[DFT-r2SCAN] layered hexagonal (held flat) ZnO with Mg on 41.7% of the cation sites, stress-free, one quasi-random Zn28Mg20O48 cell (remark: not checked against measurements): lattice constant a = 3.454 Å, lattice constant c = 4.323 Å
[DFT-PBEsol] BaZrO3 in its perovskite form, (001) film at +2% biaxial strain, space group Fmmm, pseudocubic axes a ≤ b (remark: not checked against measurements; its symmetry isn't settled): lattice constant a = 4.262 Å, lattice constant b = 4.262 Å, lattice constant c = 4.131 Å, volume per formula unit = 75.02 Å³, mean bond angle at the anions that join octahedra = 173.0 degrees
[DFT-PBEsol] 9R Li: lattice constant a = 3.0566 Å, lattice constant c = 22.4787 Å [expt.: a = 3.101, c = 22.765 Å (20 K, diffraction)]
[DFT (LDA)] polar orthorhombic (Pca21) ZrO2 with N on 3.12% of the anion sites and compensating vacancies on 1.56% of the O sites, (111) film at +2% biaxial strain, Zr32O61N2 cell (remark: not checked against measurements): lattice constant a = 5.249 Å, lattice constant b = 5.065 Å, lattice constant c = 5.073 Å
[DFT (LDA)] layered hexagonal AlN alloyed with Mg and Ta (16.7% and 8.33% of the cation sublattice, respectively), flat layers imposed, clamped to the wurtzite phase's (0001) plane at +3% biaxial strain, one quasi-random Al36Mg8Ta4N48 cell (remark: not checked against measurements): lattice constant a = 3.258 Å, lattice constant c = 4.254 Å
[r2SCAN+rVV10] rock-salt phase of MgO, (001) film at +1% biaxial strain, space group I4/mmm, pseudocubic axes a ≤ b (remark: not checked against measurements): lattice constant a = 4.229 Å, lattice constant b = 4.229 Å, lattice constant c = 4.163 Å, volume per formula unit = 18.61 Å³
[DFT (LDA)] wurtzite Al0.67Sc0.33N with Zn on 2.08% of the cation sites and Si on 2.08% of the cation sites, stress-free, one quasi-random Al30Sc16SiZnN48 cell (remark: not checked against measurements): lattice constant a = 3.242 Å, lattice constant c = 4.929 Å
[r2SCAN+rVV10] (Ca, Hf)-codoped w-AlN with Ca on 8.33% and Hf on 8.33% of cation sites, (0001) film at -2% biaxial strain, one quasi-random Al40Ca4Hf4N48 cell (remark: not checked against measurements): lattice constant a = 3.139 Å, lattice constant c = 5.122 Å